First-principles data

3R-molybdenum(IV) telluride / HSE06 / calculated E_g^dir: 1.53 eV; vs experiment: MoTe2 (P63/mmc): smallest direct gap = 1.06 eV (roughly, as the A exciton's energy, at an unstated temperature, by spectroscopic ellipsometry, on exfoliated multilayer flakes)
LiZnNb3O9 in Cc / HSE06 / calculated E_g^dir: 4.30 eV
KNa(CN)2 in R-3m / HSE06 / calculated E_g^dir: 7.05 eV
AlGeSe in R-3m / HSE06 / calculated E_g^dir: 1.45 eV
Na2CdSe2 in Ibam / HSE06 / calculated E_g^dir: 2.21 eV
NaCaBO3 in P63/m / HSE06 / calculated E_g^dir: 5.05 eV
Na2BeSi2O6 in I-42m / r2SCAN / calculated E_g^dir: 4.34 eV
Na2LiCoF6 in I4/m / r2SCAN+U / calculated E_g^dir: 3.72 eV
AcSeBr in P21/c / HSE06 / calculated E_g^dir: 3.88 eV
NaCu2VO4 in I-42m / HSE06 / calculated E_g^dir: 2.18 eV
Cs2PdCl2F2 in Cmmm / HSE06 / calculated E_g^dir: 3.49 eV
RbH in Pm-3m / HSE06 / calculated E_g^dir: 4.27 eV / calculated density: 3.10 g/cm3 / energy relative to the most stable decomposition products: 62 meV per atom; vs experiment: RbH (Fm-3m): band gap = 4.91 eV (powder, optical transmission); RbH (rock salt, Fm-3m): density = 2.6 g/cm³ (direct determination)
sodium azide in Immm / HSE06 / calculated E_g^dir: 5.42 eV / calculated density: 1.64 g/cm3 / energy relative to the most stable decomposition products: 51 meV per atom; vs experiment: NaN3 (F5_1, trigonal, R-3m): density = 1.846 g/cm³
SrZnSn2O6 in C2/m / HSE06 / calculated E_g^dir: 4.18 eV / calculated density: 5.36 g/cm3
Li2Ge2Br3Cl3 in R3 / HSE06 / calculated E_g^dir: 4.44 eV
yttrium metaborate in P1 / r2SCAN / calculated E_g^dir: 5.94 eV
Dy2OS2 in P21/c / r2SCAN (remark: 4f levels left out) / calculated E_g^dir: 3.02 eV
Pb2OClF in Cmme / HSE06 / calculated E_g^dir: 3.64 eV
In2ZrOF4 in Pnma / HSE06 / calculated E_g^dir: 2.89 eV
Li2SiN2 in I-42d / HSE06 / calculated E_g^dir: 6.01 eV
BaMnSbF in P4/nmm / HSE06 / calculated E_g^dir: 1.55 eV
ZnBe4Se5 in I-4m2 / HSE06 / calculated E_g^dir: 3.49 eV
HgAsO3 in P-31m / HSE06 / calculated E_g^dir: 2.86 eV / calculated electronic band gap E_g with SOC included: 2.54 eV
cadmium tellurate in P2/c / HSE06 / calculated E_g^dir: 2.86 eV / calculated density: 6.58 g/cm3 / energy relative to the most stable decomposition products: 21 meV per atom
Ga(NH2)F2 in Imm2 / r2SCAN+rVV10 / calculated E_g^dir: 5.38 eV
AgCu2PSe4 in Pmn21 / HSE06 / calculated E_g^dir: 1.39 eV
Sb2TeSe2 in P-3m1 / HSE06 / calculated E_g^dir: 0.89 eV
Ca2CdP2 in Cmc21 / HSE06 / calculated E_g^dir: 2.05 eV; vs experiment: optical gap = 1.98 eV (at an unstated temperature, by optical measurements)
TlScTe3 in P21/c / HSE06 / calculated E_g^dir: 1.53 eV
divanadium pentoxide in Cmcm / HSE06 / calculated E_g^dir: 1.08 eV; vs experiment: V2O5 (Pmmn): smallest direct gap = 2.3 eV (powder, diffuse reflectance)
RbKGe2I6 in P1 / HSE06 / calculated E_g^dir: 2.27 eV
CuAu-type copper thiogallate, no spin / HSE06 / calculated E_g^dir: 1.74 eV / calculated density: 4.33 g/cm3; vs experiment: CuGaS2 (chalcopyrite, I-42d): band gap = 2.44 eV; CuGaS2 (gallite, I-42d): density = 4.4 g/cm³ (calculated from crystal cell)